When the tantalum niobium tungsten carbide TaNb6WC4 [P3m1, no. 156] (-1% (0001) biaxial strain) is calculated with r2SCAN-L, the density of states within about 0.4 eV of the Fermi level is 0.410 states/eV per atom. When TaSn3S5Te3 [P3m1, no. 156] is calculated with SevenNet-l3i5 (machine-learned potential) (remark: doubtful: it includes the strain energy of another functional's geometry), the energy of formation is -0.28 eV per atom. We ran r²SCAN on K3Ag3SbAs [R3m, no. 160] (under 3 GPa) and found that its volume is 26.7 Å³ per atom. We ran MS2 on the hafnium titanium oxide HfTi2O6 [C2/m, no. 12] (remark: doubtful: it includes the strain energy of another functional's geometry) and found that its energy of formation is -3.32 eV per atom. When ordered Ta3W0.5Mo0.5 [Cmmm, no. 65] is calculated with EAM (force field), the energy relative to the I4/mmm order is -0.579 meV/atom. When TaPt3 intermetallic [Pm-3m, no. 221] is calculated with PBEsol, the energy of formation is -0.55 eV per atom. We ran r²SCAN on the hafnium vanadium oxide HfVO4 [P-421m, no. 113] and found that its volume is 11.1 Å³ per atom. When the magnesium lead mercury selenide MgPbHg6Se8 [Pm, no. 6] is calculated with r²SCAN, the density is 7.070 g/cm³, the mean distance to the nearest neighbour is 2.665 Å, the lattice constant a is 7.220 Å, the lattice constant b is 8.801 Å, the lattice constant c is 7.639 Å and the β of the conventional cell is 90.50 °. We ran LDA on LuIn3 intermetallic [Pm-3m, no. 221] and found that its Poisson's ratio (Hill average) is 0.296, its longitudinal speed of sound in a polycrystal is 3.432 km/s, its transverse speed of sound in a polycrystal is 1.849 km/s and its elastic Debye temperature is 218.8 K. Experimentally, it has a Debye temperature of 151 K (single crystal, Grüneisen-Bloch fit to resistivity). When BaTa4C6 [P4/mmm] (+2% uniaxial strain along [110]) is calculated with r²SCAN, the density of states within about 0.4 eV of the Fermi level is 0.487 states/eV per atom, the energy relative to the unstrained cell is 1.426 meV/atom and the uniaxial stress, positive in tension is 1.428 GPa. When Sr4CuAg3Zn2 intermetallic [Cm, no. 8] (+2% (001) biaxial strain) is calculated with PET-OMat-S (machine-learned potential), the volume is 28.3 Å³ per atom. When Cr3Au5 [Cmmm] (at 6 GPa) is calculated with SOGGA (remark: not the ground state), the density of states within about 0.2 eV of the Fermi level is 0.822 states/eV per atom, the spin polarisation near the Fermi level is 47.18 % and the largest spin moment on one atom is 3.565 μB. We ran PBEsol on cadmium monosulfide [P63mc, no. 186] (remark: doubtful) and found that its mean electronic relative permittivity is 6.443 and its long-wavelength refractive index (mean over directions) is 2.538. As measured, CdS (phase not stated) has a refractive index of 2.5 (average index, visible). As measured, CdS (wurtzite, P63mc) has an electronic permittivity of 5.4. We ran HSE06 on the lanthanum aluminum sulfide LaAlS3 [R-3c, no. 167] (+3% [1-100] uniaxial strain) and found that its energy relative to the unstrained cell is 4.176 meV/atom and its uniaxial stress, positive in tension is 2.362 GPa. When Cs2HfBr5I [I4mm, no. 107] is calculated with rev-vdW-DF2, the volume is 36.4 Å³ per atom. We ran PET-OMAD-S (machine-learned potential) on the barium hafnium oxide Ba2HfO4 [I4/mmm, no. 139] and found that its elastic constant C44 is 44.67 GPa, its Poisson's ratio (Hill average) is 0.276, its longitudinal speed of sound in a polycrystal is 5.086 km/s, its transverse speed of sound in a polycrystal is 2.827 km/s and its elastic Debye temperature is 368.9 K. We ran r²SCAN on Ru4Co5Ni intermetallic [P-6m2, no. 187] and found that its net moment is 0.96 μB per atom. When TaWHf2C4 [C2/m] is calculated with HSE06, the volume is 11.4 Å³ per atom. We ran PBEsol on LaCN2Cl [P21/m, no. 11] (biaxially strained by -3.6% in the (001) plane, cell otherwise fixed) and found that its mean electron mass is 1.24 electron masses. We ran r²SCAN on the yttrium ruthenium boride YRu3B2 [P6/mmm, no. 191] and found that its calculated band gap is 0.00 eV. Experiment gives it a band gap of 0 eV (a metal, no gap). We ran HSE06 on copper cadmium germanium selenide [Aem2, no. 39] (remark: doubtful: it includes the strain energy of another functional's geometry) and found that its energy relative to the I-42m order is 25.00 meV/atom. When the uranium cobalt phosphide UCoP2 [P4/nmm, no. 129] (+1% [001] uniaxial strain) is calculated with MGGAC, the net moment is 0.62 μB per atom. We ran PBEsol on Li7TaO6 [R3] (+2.25% shear strain between [0001] and [11-20]) and found that its calculated smallest direct gap is 4.646 eV. When MnNi3Pt intermetallic [I4mm, no. 107] (with the lattice vectors of MnNi3Co) is calculated with HSE06, the net moment is 1.31 μB per atom.